First-principles data

PBE+D3(BJ) predicts that SnGe2S3Se3 in P31m has a volume per atom of 22.0 A^3/atom.
DFT (LDA) predicts that the CrB-type molybdenum monoboride(0 0 1) surface (9.2 Å film) has a surface energy per unit area of 4.11 J/m².
DFT (LDA) predicts that a (001) slab of silica (about 9 Å thick, with Se for the outermost O) has an EA of 4.47 eV.
vdW-DF-C09 gives a Se-on-I substitution in CaH12O6I2 in P321 (1 in 4) a total magnetic moment per cell of 1 Bohr magnetons and a largest single-site spin moment (m_max) of 0.647 Bohr magnetons.
PET-OMat-S (machine-learned potential) predicts that the (0001) surface of hcp Pb in P63/mmc (8.7 Å film) has a surface energy per unit area of 0.27 J/m². Experimentally, Pb (fcc, Fm-3m) has a mean surface energy of 0.61 J/m² (value for 0 K).
DFT-PBE predicts that a neutral vacant S site in wurtzite zinc sulphide in P63mc (36-atom cell) has a mean outward relaxation of the nearest neighbours around the defect of -0.234 angstrom and a max. displacement of host atoms of 0.560 angstrom.
DFT-PBEsol predicts that the zinc-blende tin carbide(1 1 0) surface in F-43m (3.6 Å film, hydrogen-capped) has an EA of 2.07 eV.
DFT-PBE predicts that the ordered Cd0.25Hg0.25Zn0.5S(11-20) surface in P3m1 (5.9 Å film) (remark: doubtful: it includes the strain energy of another functional's geometry) has a surface energy per unit area of 0.34 J/m².
DFT-PBEsol predicts that ordered AlAs0.25P0.75 in P-43m has an electron effective mass of 0.29 m_e.
DFT-PBE predicts that RbCd4As3 in C2/m has a volume per atom of 28.2 A^3/atom. Experimentally, RbCd4As3 (R-3m) has a volume of 26.70 Å³/atom (200 K, diffraction).
DFT-PBEsol gives the (110) surface of chalcopyrite CdSiAs2 in I-42d (6.3 Å film) an EA of 4.69 eV. Experiment gives CdSiAs2 (chalcopyrite, I-42d) an electron affinity of 3.85 eV.
DFT-PBE gives the (11-20) surface of Ge3Si in P3m1 (6.0 Å film, hydrogen-capped) an EA of 3.14 eV.
DFT (r2SCAN) gives a Sn-on-In substitution in delafossite copper indium oxide (1 in 7) a substitutional energy of 1.06 eV.
PBE+D3 gives the (101) surface of CdIn2Se4 in I-42m (5.2 Å film) an EA of 4.80 eV.
DFT-PBE gives the ordered In0.25Ga0.25Al0.5P(0 1 0) surface in Cm (7.9 Å film) an average nearest-neighbor distance of 2.377 angstrom, a film thickness t from the outermost nuclear positions of 6.646 angstrom and a shortest interatomic distance d_min of 2.336 angstrom.
DFT-PBEsol predicts that the alpha-NaFeO2-type potassium bismuth sulfide(11-20) surface (10.2 Å film) has a surface energy per unit area of 0.50 J/m².
DFT-PBE gives the rutile vanadium dioxide(0 0 1) surface (5.7 Å film) a work function of 4.87 eV. When VO2 (P21/c) is measured, the work function is 4.81 eV.
DFT-PBE gives the Si2GeN4(0 1 0) surface in P21/m (7.4 Å film) an ionization potential of 5.80 eV.
PW91 gives Al substituting for Si in willemite-II Si3N4 in I-43d (1 in 12) a calculated E_LUMO − E_HOMO of 0.000 eV.
hybrid DFT (HSE06) predicts that ordered Zr0.5Ti0.5O2 in P21212 has a calculated minimum direct energy gap of 4.167 eV. As measured, Zr0.5Ti0.5O2 (alloy, Pbcn) has a band gap of 3.65 eV (diffuse reflectance at room temperature).
AM05 gives the TiAu2(0 0 1) surface in I4/mmm (4.2 Å film) a work function of 4.78 eV.
DFT (r2SCAN) gives ordered Hf0.5Ti0.5MoSi2 in C2/m a D(E) averaged from about 0.2 eV below to about 0.2 eV above EF of 0.230 states/eV per atom.
B3LYP+D4 gives a Cd-on-Li substitution in KLiSe in P4/nmm (1 in 16) (remark: doubtful) a total magnetic moment per cell of 1 Bohr magnetons and a largest single-site spin moment (m_max) of 0.136 Bohr magnetons.
PET-OMat-S (machine-learned potential) predicts that Mn2SeTe in R3m (remark: not the ground state) has a G_VRH of 11.22 GPa, a VRH Young's modulus of 30.44 GPa, a C11 of 52.89 GPa, a C12 of 26.57 GPa, a C13 of 25.04 GPa and a C33 of 58.53 GPa.
DFT-PBEsol predicts that ordered Al1.5Ga0.5O3 in Cm has a density of 4.238 g/cm³, an average nearest-neighbor distance of 1.818 angstrom, an a-axis lattice constant of 11.92 angstrom, a unit-cell edge length b of 2.942 angstrom, a lattice parameter c of 5.685 angstrom and a lattice angle β of the conventional cell of 104.1 deg.
DFT (LDA) gives a sheet of Ge2PBr in Pmn21 (1 layer) a direction-averaged hole mass mh (harmonic mean) of 0.621 m_e.
DFT-PBE predicts that the aluminum tantalate(0 0 1) surface in C2/m (6.2 Å film) has an ionization potential of 6.81 eV.
DFT (LDA) predicts that ordered PbGeSe0.5STe1.5 in Cm has a mean nearest-neighbour distance of Se of 2.483 angstrom and a mean nearest-neighbour distance of S of 2.371 angstrom.
r2SCAN+D3(BJ) gives Zr3Se2S4 in P-1 a volume per atom of 23.8 A^3/atom.
DFT-PBEsol predicts that the (11-20) surface of TiWN in P3m1 (7.5 Å film) has a work function of 3.67 eV.
DFT (r2SCAN) gives a neutral vacant W site (next to 2 Mo and 6 W) in ordered W0.5Mo0.5 in C2/m (24-atom cell) a mean outward relaxation of the nearest neighbours around the defect of -0.016 angstrom and a max. displacement of host atoms of 0.036 angstrom.
DFT-PBEsol gives O substituting for N (next to 4 Y) in Y2CN3Br in Cmmm (1 in 12) (remark: doubtful) a total magnetic moment per cell of 0.184 Bohr magnetons and a largest single-site spin moment (m_max) of 0.021 Bohr magnetons.